Calculated properties

AgCo$_2$Cu in #187 by SevenNet-0 (machine-learned potential) => wavenumber of the lowest-lying optical phonon at the Brillouin zone centre (negative if imaginary) 52.96 cm^-1
CrFeB8 in P2/m by MACE-MPA-0 (machine-learned potential) => wavenumber of the lowest-lying optical phonon at the Brillouin zone centre (negative if imaginary) 226.9 cm^-1
AuSb3 in I4/mmm by GGA-PBEsol => atomic volume 24.0 Å3/atom [expt.: AuSb3 (Im-3m): volume = 28.09 Å³/atom (diffraction)]
Mg2GeSnN4 in Pc, +2% biaxial strain in the (001) plane, other dimensions held by PBE+D3(BJ) => electron effective mass 0.18 m_0
Hf$_2$N$_4$TiV in #10, -0.8% biaxial strain in the (001) plane by GGA-PBE => distance from hafnium to the furthest atom in its first coordination sphere 2.221 Å, out-of-plane strain normal to (001) 0.556 %
Al$_2$BN$_5$Sc$_2$ in #160 by vdW-DF-cx => calculated E$_g$ 2.12 eV
TaF5 in I4/m by PBE+D3(BJ) => crystallographic density D$_x$ 5.029 g/cc, avg. NN distance r$_{NN}$ 1.907 Å, c 4.077 Å, mean distance between the tantalum site and the 6 closest atoms 1.933 Å [expt.: TaF5 (C2/m): density = 4.981 g/cm³ (288 K, printed as specific gravity)]
ordered Cd$_{0.5}$Zn$_{0.5}$S$_{0.5}$Se$_{0.5}$ in #156, +0.5% biaxial strain in the (0001) plane by GGA-PBEsol => atomic volume 24.2 Å3/atom